First-principles data

Mg5Zn3O8 [Pm, No. 6] / DFT-HSE06 (remark: doubtful: it includes the strain energy of another functional's geometry) / energy of mixing from ZnO and MgO in the R3m structure: -7.885 meV/atom
SiTeI [C2/m, No. 12] / rVV10 / bulk modulus: 20 GPa
TiSiO4 [P-42_1m, No. 113], (100) face, 4.4 Å thin film / r2SCAN+D3(BJ)-ATM / electron affinity: 4.71 eV
BaSrLa2Ni2O8 [Amm2, No. 38] / DFT-PBEsol / volume: 13.0 Å³ per atom
CrV2S4 [P-1, No. 2], P replacing S (5-fold site), 1 of 16 replaced / DFT-r2SCAN (remark: doubtful: it includes the strain energy of another functional's geometry) / substitution energy: 0.71 eV
BaAgSn [P4/nmm, No. 129], (100) face, 4.9 Å thin film / BEEF-vdW (remark: doubtful: it includes the strain energy of another functional's geometry) / surface energy: 0.52 J/m²
CoPtGe4 [R-3m, No. 166], (11-20) face, 6.1 Å thin film / DFT-HSE06 / density of states within about 0.2 eV of the Fermi level: 0.411 states/eV per atom
LaSnSe [P4/nmm], (100) surface, 4.2 Å film / DFT-HSE06 (remark: doubtful) / calculated smallest direct gap: 0.900 eV
MgCoNi2N [P2/m], C substituting for N, 1 in 6 / PET-OMat-S (machine-learned potential) / substitution energy: 0.26 eV
VCu5Al2 [Pmmm, No. 47] / DFT-HSE06 / density of states within about 0.4 eV of the Fermi level: 0.164 states/eV per atom / largest spin moment on one atom: 2.352 μB
MgMnF4 [C2/c, No. 15], (110) face, 9.2 Å thin film / DFT-PBEsol / calculated band gap: 2.59 eV
MnFe3PtPd [Pmm2, No. 25] / r2SCAN+rVV10 (remark: doubtful: it includes the strain energy of another functional's geometry) / formation energy: -0.14 eV per atom
WO3 [P-42_1m, No. 113], Sn replacing W, 1 of 8 replaced / DFT-r2SCAN (remark: doubtful: the moment doesn't fit the electron count, so bands are partly filled on this k-mesh) / net spin moment of the cell: 1.111 μB / largest spin moment on one atom: 0.129 μB
Hf3Cr2FeAu3Si6 [F222, No. 22] / SOGGA / density of states within about 0.4 eV of the Fermi level: 0.666 states/eV per atom / spin polarisation near the Fermi level: -19.53 % / largest spin moment on one atom: 1.972 μB
YFeSi [P4/nmm, No. 129] / DFT-r2SCAN / lattice constant a: 4.041 Å / lattice constant c: 6.446 Å [measured: c = 6.8 Å (powder)]
Ti2NiAl3 [P6_3/mmc, No. 194] / DFT-HSE06 / density of states within about 0.4 eV of the Fermi level: 0.326 states/eV per atom / spin polarisation near the Fermi level: -20.34 % / largest spin moment on one atom: 1.158 μB